DFT results

| crystal | symmetry | system | method | calculated band gap [eV] | experiment |
|---|---|---|---|---|---|
| Ga2STe2 | No. 44 | at 2 GPa | DFT-LDA | 0.88 | - |
| CaPd3Ge | No. 99 | - | WC | 0.00 | - |
| K2CdSnS4 | No. 5 | -0.8% uniaxial strain along [010] | RS-DDH | 3.56 | unstrained K2CdSnS4 (monoclinic): band gap = 2.2 eV |
| TiMo3Si2C6 | No. 156 | -0.75% uniaxial strain along [0001] | HSE06 hybrid DFT | 0.00 | - |
| CsRb2InCl4 | No. 10 | - | DSH | 5.90 | - |
| TaNO | I41md | -1.5% biaxial strain in the (001) plane | HSE06 hybrid DFT | 2.81 | unstrained TaNO (P21/c): band gap = 2.4 eV (powder, metal-loaded photocatalyst) |
| TlCu3O2 | No. 3 | at 5 GPa | HSE06 hybrid DFT | 0.38 | - |
| MoPt2-type VPt2 | - | +1% biaxial strain in the (001) plane | DFT (PBEsol) | 0.00 | - |
| Ir2Cu2Pd | R-3m | - | r2SCAN meta-GGA | 0.00 | - |
| La2SnSe4 | No. 12 | on the lattice of Y2SnSe4 | HSE06 hybrid DFT | 1.12 | - |
| CaHgF4 | No. 123 | - | BLYP | 2.64 | - |
| Zr3Ga5 | No. 47 | on the lattice of Ti3Ga5 | HSE12 | 0.00 | - |
| Ca3Ga6BiSb2 | No. 12 | - | r2SCAN meta-GGA | 0.00 | - |
| PdSnSe2 | No. 166 | - | DFT (PBEsol) | 0.00 | - |
| HgCdC4N4S4 | I-4 | on the lattice of HgZnC4N4S4 | r²SCAN+SOC | 2.99 | unstrained HgCdC4N4S4 (I-4): band gap = 3.27 eV |
| HfSeTe | No. 156 | +2.4% uniaxial strain along [11-20] | HSE06+D3(BJ) | 0.00 | - |
| Ga3AlP3N | No. 25 | - | HSE06 hybrid DFT | 0.61 | - |
| MgCdPb2P4 | No. 82 | - | DFT-LDA | 0.00 | - |
| Bi2GeS | I-42d | - | HISS | 0.00 | - |
| Sc2SeS | R-3m | - | r2SCAN meta-GGA | 0.00 | - |
| CaPd2P2 | P4/mmm | - | HSE03+SOC | 0.00 | CaPd2P2 (ThCr2Si2 type, I4/mmm): band gap = 0 eV (a metal, no gap) |
| AgGaCl3Br | No. 1 | -2% uniaxial strain along [100] | HISS | 5.39 | - |
| SnCdSeTe | No. 186 | on the lattice of SnZnSeTe | HSE06 hybrid DFT | 0.75 | - |
| BaSrO4 | No. 65 | - | DSH | 6.19 | - |